Ba$_2$ScTaO$_6$ [P4/mmm, tetragonal] (+0.5% uniaxial strain along [100]) was studied in PBE, where its calculated band gap equals 1.18 eV. Experimentally, unstrained Ba2ScTaO6 (Fm-3m) has a band gap of 4.66 eV (powder, diffuse reflectance).
WAg [Pmma] was studied in PBE, where its calculated band gap equals 0.00 eV.
SnGeSi$_4$ [P-1, triclinic] (-1.5% uniaxial strain along [010]) was studied in HSE03, where its calculated band gap equals 0.74 eV.
Within PBE0@PBE, RbLaF4 [R-3m] (-0.8% biaxial strain in the (0001) plane) (remark: doubtful: the result may have an error that comes from the set-up or the analysis) is found to have a calculated band gap of 11.54 eV.
ordered W$_{0.4}$Mo$_{0.6}$N [P-6m2, hexagonal] was studied in PBEsol, where its calculated band gap equals 0.00 eV.
Within HSE06@PBE, LaSbIn$_2$O$_6$ [P-3m1, trigonal] (at 3 GPa) is found to have a calculated band gap of 1.67 eV.
TlAu$_3$S$_2$ [C2/m, monoclinic] was studied in PBE, where its calculated band gap equals 0.82 eV.
spinel ZnIn$_2$O$_4$ [Fd-3m, cubic] was studied in HSE03, where its calculated band gap equals 2.72 eV.
Within r2SCAN+rVV10, Pb2SnTiO6 [Amm2] is found to have a calculated band gap of 2.13 eV.
InTe [R3m, rhombohedral] (+1.2% biaxial strain in the (0001) plane) was studied in PBE+D3(BJ) (remark: doubtful: the gap is so narrow that the bands may be crossed or inverted), where its calculated band gap equals 0.09 eV. Experiment gives unstrained InTe (I4/mcm) a band gap of 0.22 eV (polycrystal, optical absorption).
Ga3N2As [Imm2] (+6.75% shear strain between [100] and [010]) was studied in WC, where its calculated band gap equals 0.00 eV.
ordered Sn$_{0.5625}$Si$_{0.4375}$ [Cmm2, orthorhombic] was studied in r²SCAN, where its calculated band gap equals 0.29 eV.